Pt4PdAu (P4/mmm, #123) was studied in EAM (force field), where its arithmetic mean of the Voigt and Reuss shear moduli equals 48.05 GPa, its Young's modulus (Voigt–Reuss–Hill average) equals 134.9 GPa, its elastic stiffness c11 equals 345.3 GPa, its elastic stiffness c12 equals 191.8 GPa, its elastic stiffness c13 equals 208.8 GPa and its elastic stiffness c33 equals 242.1 GPa.
BiSbSSe2 (Pm, #6) was studied in PET-OMat-S+D3(BJ) (machine-learned potential), where its arithmetic mean of the Voigt and Reuss shear moduli equals 18.01 GPa, its Young's modulus (Voigt–Reuss–Hill average) equals 46.25 GPa, its Γ-point frequency of the computational cell's topmost phonon branch equals 247.6 cm⁻¹, its mixing energy relative to Sb2SSe2 and Bi2SSe2 in the R3m structure equals -1.329 meV atom⁻¹ and its Poisson's ratio (Voigt–Reuss–Hill average) equals 0.284.
Within PET-OMat-S (machine-learned potential), RuCo4Al2Si3 (Amm2, #38) is found to have an arithmetic mean of the Voigt and Reuss shear moduli of 74.05 GPa, a Young's modulus (Voigt–Reuss–Hill average) of 198.1 GPa, a Γ-point frequency of the computational cell's topmost phonon branch of 388.9 cm⁻¹, a mixing energy relative to RuCo4Al5 and RuCo4Si5 in the Cmmm structure of -53.91 meV atom⁻¹, a Poisson's ratio (Voigt–Reuss–Hill average) of 0.338 and an isotropic aggregate VP of 6.630 km/s.
Within PET-OMat-S (machine-learned potential), Fe2Pd6Cu (Fmmm) is found to have an arithmetic mean of the Voigt and Reuss shear moduli of 53.70 GPa, a Young's modulus (Voigt–Reuss–Hill average) of 143.8 GPa, a Poisson's ratio (Voigt–Reuss–Hill average) of 0.339, an isotropic aggregate VP of 4.597 km/s, a polycrystalline transverse sound velocity of 2.271 km/s and a θD from elastic constants of 311.9 K.
Within PBEsol, Li3AlGa2O6 (Cm, #8) is found to have an arithmetic mean of the Voigt and Reuss shear moduli of 40.93 GPa, a Young's modulus (Voigt–Reuss–Hill average) of 106.3 GPa, a Γ-point frequency of the computational cell's topmost phonon branch of 855.5 cm⁻¹, a mixing energy relative to LiAlO2 and LiGaO2 in the R3m structure of -1.609 meV atom⁻¹, a Poisson's ratio (Voigt–Reuss–Hill average) of 0.298 and an isotropic aggregate VP of 6.192 km/s.
Ca3FeO4 (Pm-3m) was studied in PET-OMat-S (machine-learned potential), where its arithmetic mean of the Voigt and Reuss shear moduli equals 63.60 GPa, its Young's modulus (Voigt–Reuss–Hill average) equals 159.6 GPa, its Γ-point frequency of the computational cell's topmost phonon branch equals 389.8 cm⁻¹, its Poisson's ratio (Voigt–Reuss–Hill average) equals 0.255, its isotropic aggregate VP equals 7.182 km/s and its polycrystalline transverse sound velocity equals 4.120 km/s.
MgAl2Se3S (Cm) was studied in PET-OMat-S+D3(BJ) (machine-learned potential), where its arithmetic mean of the Voigt and Reuss shear moduli equals 20.70 GPa, its Young's modulus (Voigt–Reuss–Hill average) equals 53.52 GPa, its Γ-point frequency of the computational cell's topmost phonon branch equals 440.8 cm⁻¹, its mixing energy relative to MgAl2Se4 and MgAl2S4 in the I-42m structure equals 4.156 meV atom⁻¹, its Poisson's ratio (Voigt–Reuss–Hill average) equals 0.293 and its isotropic aggregate VP equals 4.502 km/s.
Within MACE-MPA-0 (machine-learned potential), LaSi (Cmcm) is found to have an arithmetic mean of the Voigt and Reuss shear moduli of 42.69 GPa, a Young's modulus (Voigt–Reuss–Hill average) of 103.8 GPa, a Poisson's ratio (Voigt–Reuss–Hill average) of 0.216, an isotropic aggregate VP of 4.639 km/s, a polycrystalline transverse sound velocity of 2.791 km/s and a θD from elastic constants of 313.0 K. In experiments on LaSi (Pnma), the Debye temperature is 317 K (ceramic, calorimetric, heat capacity).
MgLa3Pt2AuIn2 (Amm2) was studied in PET-OMAD-S (machine-learned potential), where its arithmetic mean of the Voigt and Reuss shear moduli equals 21.35 GPa, its Young's modulus (Voigt–Reuss–Hill average) equals 58.72 GPa, its Poisson's ratio (Voigt–Reuss–Hill average) equals 0.375, its isotropic aggregate VP equals 3.295 km/s, its polycrystalline transverse sound velocity equals 1.473 km/s and its θD from elastic constants equals 172.5 K.
BaCa2MgSe4 (Cmcm, #63) was studied in SevenNet-l3i5 (machine-learned potential), where its arithmetic mean of the Voigt and Reuss shear moduli equals 13.85 GPa, its Young's modulus (Voigt–Reuss–Hill average) equals 37.43 GPa and its Poisson's ratio (Voigt–Reuss–Hill average) equals 0.351.
Within MACE-MPA-0 (machine-learned potential), NbCo3Al2 (P4/mmm, #123) is found to have an arithmetic mean of the Voigt and Reuss shear moduli of 93.06 GPa, a Young's modulus (Voigt–Reuss–Hill average) of 239.8 GPa, an elastic stiffness c11 of 290.4 GPa, an elastic stiffness c12 of 120.0 GPa, an elastic stiffness c13 of 144.6 GPa and an elastic stiffness c33 of 303.4 GPa.
Within PET-MAD-S 1.6 (machine-learned potential), TiTa2Nb6 (C2/m, #12) is found to have an arithmetic mean of the Voigt and Reuss shear moduli of 19.67 GPa, a Young's modulus (Voigt–Reuss–Hill average) of 55.92 GPa, a Poisson's ratio (Voigt–Reuss–Hill average) of 0.421, an isotropic aggregate VP of 3.831 km/s, a polycrystalline transverse sound velocity of 1.413 km/s and a θD from elastic constants of 181.8 K.
Within SevenNet-0 (machine-learned potential), CaBi2F8 (I4/mmm) is found to have an arithmetic mean of the Voigt and Reuss shear moduli of 24.89 GPa, a Young's modulus (Voigt–Reuss–Hill average) of 66.64 GPa, an elastic stiffness c11 of 113.4 GPa, an elastic stiffness c12 of 66.47 GPa, an elastic stiffness c13 of 38.80 GPa and an elastic stiffness c33 of 108.1 GPa.
Within MACE-MPA-0 (machine-learned potential), MnRuNiAl (F-43m) is found to have an arithmetic mean of the Voigt and Reuss shear moduli of 73.00 GPa, a Young's modulus (Voigt–Reuss–Hill average) of 193.3 GPa, an elastic stiffness c11 of 229.6 GPa, an elastic stiffness c12 of 160.0 GPa, an elastic stiffness c44 of 119.3 GPa and a Poisson's ratio (Voigt–Reuss–Hill average) of 0.324.
Within MACE-MPA-0 (machine-learned potential), FeCo5Pt6 (P4/mmm, #123) is found to have an arithmetic mean of the Voigt and Reuss shear moduli of 107.9 GPa, a Young's modulus (Voigt–Reuss–Hill average) of 280.3 GPa, an elastic stiffness c11 of 420.8 GPa, an elastic stiffness c12 of 111.0 GPa, an elastic stiffness c13 of 181.2 GPa and an elastic stiffness c33 of 305.7 GPa.
CaPdZnGa (R3m) was studied in SevenNet-0 (machine-learned potential), where its arithmetic mean of the Voigt and Reuss shear moduli equals 17.37 GPa, its Young's modulus (Voigt–Reuss–Hill average) equals 47.31 GPa, its elastic stiffness c11 equals 115.4 GPa, its elastic stiffness c12 equals 77.75 GPa, its elastic stiffness c13 equals 33.30 GPa and its elastic stiffness c33 equals 56.16 GPa.